La6YTh [Fm-3m] | anisotropic Eliashberg theory in r2SCAN | superconducting temperature by anisotropic Eliashberg theory in r2SCAN 12.6 K
LiNbMoO6 [P21] | r2SCANh | energy of formation -2.44 eV/atom
delafossite AgFeO2 [No. 166] | r2SCAN+U | density 6.51 g/cm³ | energy above competing phases -30 meV/atom; vs experimental value: density = 6.39 g/cm³ (delafossite, single crystal, Berman balance in toluene)
NaGaOSe [R3m] | r2SCAN | density 3.44 g/cm³ | energy above competing phases 6 meV/atom | cohesive energy 3.86 eV/atom
tetragonal CsMoAsO6 [No. 78] | r2SCAN with independent particles and HSE06's gap, at long wavelengths | long-wave birefringence by independent particles 0.027 | long-wave refractive index by independent particles 2.23
cubic ThBe13 [No. 226] | time-dependent r2SCAN | main peak of electron energy loss by TDDFT 17.9 eV
orthorhombic K2PdAs2 [No. 63] | r2SCAN | net moment 0.00 μB/atom
orthorhombic CeSi [No. 62] | r2SCAN | volume 24.4 Å³/atom; vs experimental value: volume = 24.42 Å³/atom (diffraction)
cubic TiNiBe4 [No. 216] | r2SCAN | largest atomic moment 0.84 μB | magnetisation 0.40 T | size of the spin polarisation at Fermi level 74 % | lead of parallel spins over the best other order 140 meV per magnetic atom
OsSb2 [Pnnm], temperature: 300 | Boltzmann equation in PET-OMAD, on a structure that the potential relaxed and DFT didn't | share of the lattice thermal conductivity that is tunnelling between modes at 300 K by the Boltzmann equation in a learned potential 0.0 % | share of the heat-carrying phonons' scattering that is by four-phonon collisions at 300 K by the Boltzmann equation in a learned potential 6 % | free path beyond which half of the heat is carried at 300 K by the Boltzmann equation in a learned potential 59.3 nm
MgHg3 [Imm2] | r2SCAN with spin-orbit coupling | mean spin splitting at the Fermi level in r2SCAN 45 meV
trigonal Rh2InSn2 [No. 164] | r2SCAN, from the optical spectrum | plasma energy of the free electrons 4.34 eV
Li2CaTeI2 [R3m] | HSE06 | calculated band gap 3.80 eV
La2NiCoO6 [R-3] | r2SCAN+U | net moment 0.30 μB/atom
paratellurite (TeO2) | r2SCAN, of the electrons alone | birefringence 0.150 | refractive index 2.276; vs experimental value: size of the birefringence = 0.16 (paratellurite, single crystal, at 589 nm), refractive index = 2.26 (at 633 nm)
orthorhombic CaZn [No. 63] | linear response in PBEsol | electron-phonon coupling λ 0.40
hexagonal Li2O [No. 194] | HSE06 | calculated band gap 7.21 eV; vs experimental value: Li2O (Fm-3m): optical gap = 6.6 eV (optical absorption)
tetragonal ZrNi2Ge2 [No. 139] | PBE | volume 15.0 Å³/atom
hexagonal Ni3Sb [No. 194] | r2SCAN | energy above competing phases 43 meV/atom | states at Fermi level 0.80 per eV per atom
monoclinic Ba4ZrB9N9F12 [No. 5] | r2SCAN | electronic permittivity by r2SCAN 2.88
hexagonal HfAuZn [No. 194] | phonons alone in PBEsol, at 300 K | mean free path of electrons at 300 K 5.2 nm
tetragonal NaInTe2 [No. 140] | HSE06 | calculated least direct gap 1.53 eV
monoclinic TlReO4 [No. 4] | r2SCAN | density 6.60 g/cm³ | energy above competing phases 17 meV/atom | cohesive energy 5.14 eV/atom; vs experimental value: TlReO4 (phase not stated): density = 6.89 g/cm³
trigonal BaMg2PbH2 [No. 164] | r2SCAN | energy of formation -0.43 eV/atom